We ran HSE06 on monoclinic CaTiGe2O7 (space group C2) and found that its mean atomic volume is 12.4 Å³ per atom.
When monoclinic zirconium vanadium boride (Zr2V2B3) (space group C2/m) ((010) in-plane biaxial strain of -1%) is calculated with PBEsol, the mean atomic volume is 13.2 Å³ per atom.
We ran LDA on monoclinic silver gold tin oxide (AgAuSnO2) (space group C2/c) (remark: doubtful: it relaxed to a cell whose proportions differ from the given one's by over 8%) and found that its mean atomic volume is 15.5 Å³ per atom.
We ran PBEsol on rhombohedral scandium chromium aluminum oxide (ScCr2AlO6) (space group R3) (uniaxially strained by +1.6% along [0001]) and found that its mean atomic volume is 9.8 Å³ per atom.
When monoclinic Ni-Cu compound Ni3Cu7 (space group C2/m) is calculated with r2SCAN, the mean atomic volume is 11.1 Å³ per atom.
When monoclinic W-Nb compound WNb6 (space group C2/m) is calculated with PBEsol, the mean atomic volume is 17.1 Å³ per atom.
When orthorhombic Sb2SeO6 (space group Ccce) is calculated with PBEsol, the mean atomic volume is 13.0 Å³ per atom.
We ran SevenNet-l3i5 (machine-learned potential) on rhombohedral tungsten silver selenide (W6AgSe8) (space group R-3) and found that its mean atomic volume is 21.7 Å³ per atom.
When TaVP2O10 (space group P4mm) (at 2 GPa) is calculated with PBEsol, the mean atomic volume is 11.4 Å³ per atom.
When Mo3VS8 (space group P-6m2) (+0.75% biaxial strain in the (0001) plane) is calculated with rev-vdW-DF2, the mean atomic volume is 17.9 Å³ per atom.
We ran HSE06 on alpha-PbF2 (space group Pnma) and found that its mean atomic volume is 16.6 Å³ per atom. When it is measured, the volume is 15.91 Å³/atom (diffraction).
We ran r2SCAN on trigonal tungsten titanium selenide (WTi2Se6) (space group P-31m) and found that its mean atomic volume is 21.7 Å³ per atom.